Computed values

As measured, Cr3Ir (A15, Pm-3n) at ambient pressure has a = 4.668 Å. r²SCAN predicts that Cr3Ir (space group Pm-3n) (at 5 GPa) has a lattice parameter a of 4.581 angstrom, a calculated density of 12.03 g/cm^3, a mean NN distance of 2.358 angstrom, a shortest Ir nearest-neighbour distance of 2.561 angstrom, a distance from iridium to the furthest atom in its first coordination sphere of 2.561 angstrom and a volume change of -1.572 %. In the lab, PtZnC4N4 (P42/mcm) at ambient pressure shows a = 5.359, c = 13.455 Å (single crystal, 291 K, single-crystal X-ray diffraction). r²SCAN gives PtZnC4N4 (space group P42/mcm) (at 3 GPa) a lattice parameter a of 4.837 angstrom, a cell parameter along the c axis of 14.58 angstrom, a calculated density of 3.547 g/cm^3, a mean NN distance of 1.314 angstrom and a mean Pt-site bond distance (CN = 4) of 1.952 angstrom. r²SCAN predicts that CsLiHgF$_6$ (space group P$\bar{3}$1c, no. 163) has a lattice parameter a of 5.422 angstrom, a cell parameter along the c axis of 13.14 angstrom, a calculated density of 4.511 g/cm^3 and a mean NN distance of 2.128 angstrom. r²SCAN gives Sr2Mo2NO5 (space group P4/mmm) a lattice parameter a of 3.959 angstrom, a cell parameter along the c axis of 7.966 angstrom, a calculated density of 6.134 g/cm^3 and a mean NN distance of 2.132 angstrom. When unstrained CdTeMoO6 (tetragonal, P-421m) is measured, a = 5.286 Å and the density is 5.59 g/cm³ (directly measured density). r2SCAN+rVV10 predicts that CdTeMoO6 (space group P-421m) (+3% uniaxial strain along [110]) has a lattice parameter a of 5.314 angstrom, a cell parameter along the c axis of 8.935 angstrom, a calculated density of 5.691 g/cm^3, a mean NN distance of 1.862 angstrom, a shortest Mo nearest-neighbour distance of 1.713 angstrom and a distance from molybdenum to the furthest atom in its first coordination sphere of 1.882 angstrom. Experiment gives C8H16N2O8S2 (P-1) a = 5.254, b = 6.59, c = 10.342 Å (single crystal, 125 K, single-crystal X-ray diffraction, on the paper's own axes). HSE06+D3 gives C$_8$H$_{16}$N$_2$O$_8$S$_2$ (space group P$\bar{1}$, no. 2) (under 4.5 GPa pressure) a lattice parameter a of 5.088 angstrom, a b of 6.100 angstrom, a cell parameter along the c axis of 9.789 angstrom, a calculated density of 1.949 g/cm^3, a mean NN distance of 1.139 angstrom and a shortest H nearest-neighbour distance of 1.023 angstrom. PBEsol gives V$_2$Cu$_3$Ni$_3$ (space group Pmmm, no. 47) (+3.6% axial strain in the [010] direction) a lattice parameter a of 3.374 angstrom, a b of 3.730 angstrom, a cell parameter along the c axis of 7.396 angstrom, a calculated density of 8.361 g/cm^3, a mean NN distance of 2.486 angstrom and a shortest Cu nearest-neighbour distance of 2.494 angstrom. r²SCAN predicts that WNi$_2$Si$_3$ (space group Pmc2$_1$, no. 26) ((100) biaxial strain, ε = -1.5%) has a lattice parameter a of 3.476 angstrom, a b of 8.512 angstrom, a cell parameter along the c axis of 5.105 angstrom, a calculated density of 8.476 g/cm^3, a mean NN distance of 2.291 angstrom and a shortest W nearest-neighbour distance of 2.503 angstrom. r²SCAN predicts that PbMn2Cl6 (space group P-31m) has a lattice parameter a of 6.534 angstrom, a cell parameter along the c axis of 6.236 angstrom, a calculated density of 3.815 g/cm^3 and a mean NN distance of 2.572 angstrom. r²SCAN predicts that CdGa3 (space group Cmmm) (+2% uniaxial strain along [010]) has a lattice parameter a of 6.186 angstrom, a b of 8.474 angstrom, a cell parameter along the c axis of 2.914 angstrom, a calculated density of 6.991 g/cm^3, a mean NN distance of 2.914 angstrom and a shortest Ga nearest-neighbour distance of 2.914 angstrom. When C10H5ClF2N2OS (P-1) is measured, a = 6.929, b = 7.33, c = 12.179 Å (single crystal, 296 K, single-crystal XRD, on the paper's own axes). rVV10 gives C$_{10}$H$_5$ClF$_2$N$_2$OS (space group P$\bar{1}$, no. 2) a lattice parameter a of 6.856 angstrom, a b of 7.033 angstrom, a cell parameter along the c axis of 12.02 angstrom, a calculated density of 1.782 g/cm^3 and a mean NN distance of 1.255 angstrom. r²SCAN predicts that Zr8Co3Cu (space group C222) (-1% biaxial strain in the (010) plane) has a lattice parameter a of 5.347 angstrom, a b of 9.225 angstrom, a cell parameter along the c axis of 8.900 angstrom, a calculated density of 7.339 g/cm^3, a mean NN distance of 2.689 angstrom and a shortest Zr nearest-neighbour distance of 2.641 angstrom.